First-principles data

| compound | symmetry | system | method | remark | volume per atom [Å3/atom] | experiment |
|---|---|---|---|---|---|---|
| O8 Sc1 V2 Y1 | I-4, tetragonal | biaxially strained by +1.5% in the (001) plane | MS-PBEl | - | 11.6 | - |
| Br6 Cs2 K1 Mo1 | Fm-3m, cubic | - | DFT-r2SCAN | - | 37.2 | - |
| Pd1 Sc1 Sn1 Zn1 | F-43m, cubic | - | DFT-PBEsol | - | 17.4 | - |
| Ba1 Ga1 Zn1 | P63/mmc, hexagonal | - | AM05 | - | 27.8 | - |
| As1 Li1 Sn1 | P63mc, hexagonal | - | PET-OMAD-S (machine-learned potential) | doubtful: it relaxed to a cell whose proportions differ from the given one's by over 8% | 21.2 | - |
| Ag2 Cs1 I3 | Immm, orthorhombic | - | DFT (LDA) | - | 34.8 | Ag2 Cs1 I3 (Pnma): volume = 39.52 Å³/atom (diffraction) |
| rubidium hexafluororuthenate(V) | R-3m, rhombohedral | - | DFT-r2SCAN | - | 16.2 | - |
| Hf1 Ni1 Sc1 | P4/nmm, tetragonal | - | r2SCAN+rVV10 | - | 19.4 | - |
| Ga2 La1 Y1 | Amm2, orthorhombic | - | DFT-PBEsol | - | 25.1 | - |
| Cr1 Ir1 Ru5 Ti1 | Amm2, orthorhombic | - | optB88-vdW | - | 14.0 | - |
| Nb1 Ta3 W4 | P4/mmm, tetragonal | - | DFT-r2SCAN | - | 16.8 | - |
| Cd2 Mg3 O6 Zn1 | Amm2, orthorhombic | - | r2SCAN+rVV10 | - | 12.4 | - |
| Ca2 S3 Y1 | P-3m1, trigonal | under uniaxial strain of -3% in the [0001] direction | r2SCAN+D3(BJ) | - | 21.6 | - |
| tiemannite (mercury selenide) | - | - | MS1 | - | 29.5 | volume = 27.98 Å³/atom (diffraction) |
| indium monotelluride | R-3m, rhombohedral | biaxially strained by -1.6% in the (0001) plane | PET-OMAD-S+D3(BJ) (machine-learned potential) | - | 32.1 | unstrained InTe (Fm-3m): volume = 29.22 Å³/atom (diffraction) |
| zinc hexafluorostannate | R-3, rhombohedral | - | r2SCAN+rVV10 | doubtful: it relaxed to a cell whose proportions differ from the given one's by over 8% | 12.7 | volume = 13.55 Å³/atom (diffraction) |